Calculated properties

ilmenite-type CoTiO3, lattice parameters and atomic positions from r2SCAN+U
functional: r2SCAN with its own U and V
calculated band gap: 4.77 eV
measured: band gap = 2.28 eV

BaLa2In2S7 (Pbam), on the r2SCAN structure
functional: evGW0
calculated band gap: 2.79 eV

FePS3 (C2/m)
functional: HSE06+D3
remark: D3 may have made this false
calculated least direct gap: 2.82 eV

rock-salt FeO
functional: AM05
volume: 9.3 Å³/atom
measured: volume = 10.12 Å³/atom (298 K, diffraction)

sulvanite-type Cu3NbS4, r2SCAN-optimized structure
functional: PBEsol-1/2
calculated band gap: 2.50 eV

zircon-type LuPO4 (I41/amd)
functional: rev-vdW-DF2
volume: 11.6 Å³/atom
measured: volume = 11.45 Å³/atom (diffraction)

La2O2Te (I4/mmm), r2SCAN-optimized structure
functional: G₀W₀@HSE06
calculated band gap: 3.40 eV

Zn2In2S5 (R3m)
functional: r2SCAN+D3
lattice constant a: 3.862 Å
lattice constant c: 45.434 Å
measured: a = 3.85, c = 46.27 Å (IIIa, 300 K)

Cs2NaBiCl6 (Fm-3m), on the r2SCAN+rVV10 structure
functional: HISS
calculated band gap: 5.11 eV
measured: optical gap = 3.1 eV (powder, diffuse reflectance)

CdSiP2 chalcopyrite
functional: BEEF-vdW
volume: 21.8 Å³/atom

La4FeSb2S10 (Pbcm)
functional: RPBE
energy of formation: -1.32 eV/atom

scheelite-type PbMoO4
functional: DFT (LDA)
remark: of the electrons alone, at long wavelengths
refractive index: 2.40
birefringence: 0.120
measured: refractive index = 2.386 (at 633 nm), size of the birefringence = 0.122 (wulfenite, at 589 nm)

orthorhombic Cr3C2
functional: DFT (r2SCAN)
lattice constant a: 5.544 Å
lattice constant b: 2.795 Å
lattice constant c: 11.504 Å
measured: a = 5.53 Å (oP20, on the paper's own axes)

orthorhombic SmAlO3
functional: optB86b-vdW
energy of formation: -3.52 eV/atom
measured: formation enthalpy = -1790 kJ/mol (perovskite, 298 K)

Hg3AsS4Br (P63mc)
functional: r2SCAN, corrected for spin-orbit coupling
energy of formation: -0.29 eV/atom

Mn3B4 (Immm)
functional: DFT (r2SCAN)
net moment: 1.01 μB/atom

monoclinic CuF2 (P21/c)
functional: LAK
remark: in its own antiferromagnetic order
net moment: 0.00 μB/atom

δ-MoN (P63mc)
functional: r2SCAN0
lattice constant a: 5.728 Å
lattice constant c: 5.578 Å
measured: a = 5.725, c = 5.608 Å (hexagonal, superstructure cell with doubled axes)

B2 CsBr
functional: r2SCAN+rVV10, at 300 K with vibrations
volume: 40.1 Å³/atom

LaRhO3 (Pnma)
functional: PBE0
energy of formation: -2.35 eV/atom

RuGa2 (Fddd)
functional: AM05
energy of formation: -0.45 eV/atom
measured: formation enthalpy = -123 kJ/mol (powder, high-temperature direct synthesis calorimetry)

alpha-MoO3 (Pnma), lattice parameters and atomic positions from r2SCAN+rVV10
functional: QSGW with the vertex
calculated least direct gap: 5.37 eV
measured: MoO3 (orthorhombic alpha-MoO3, Pnma): smallest direct gap = 3.2 eV (nanostructure, diffuse reflectance spectroscopy)

CrSi (P213)
functional: DFT (r2SCAN)
volume: 12.3 Å³/atom
measured: volume = 12.33 Å³/atom (diffraction)

KSi2P3 (C2/c)
functional: vdW-DF2
lattice constant a: 10.411 Å
lattice constant b: 10.410 Å
lattice constant c: 21.403 Å
cell angle β: 96.98 degrees

cubic UO2
functional: hybrid DFT (HSE06)
energy of formation: -3.79 eV/atom
measured: formation enthalpy = -1085 kJ/mol (uraninite, 298.15 K, combustion calorimetry)

delta-Er2S3
functional: B3LYP
remark: 4f levels left out
calculated least direct gap: 2.89 eV
measured: band gap = 2.58 eV (monoclinic, single crystal)

Ca3Al2Si3O12 (Ia-3d)
functional: vdW-DF2
calculated least direct gap: 4.88 eV

ilmenite NiTiO3
functional: HSE06+D3
remark: D3 may have made this false; the highest polar mode's
TO phonon at Γ: 715 cm⁻¹

GdCd4O(BO3)3 (Cm)
functional: vdW-DF-cx
spin moment of Gd: 6.78 μB

C14 ScOs2
functional: r2SCAN0
lattice constant a: 5.161 Å
lattice constant c: 8.512 Å
measured: a = 5.179, c = 8.484 Å (hexagonal Laves C14, MgZn2-type, 300 K, powder XRD)

full-Heusler Ru2VSi
functional: B3LYP
calculated band gap: 0.43 eV

rock-salt PbSe
functional: RPBE
energy of formation: -0.53 eV/atom
measured: formation enthalpy = -99.26 kJ/mol (powder, oxide-melt solution calorimetry)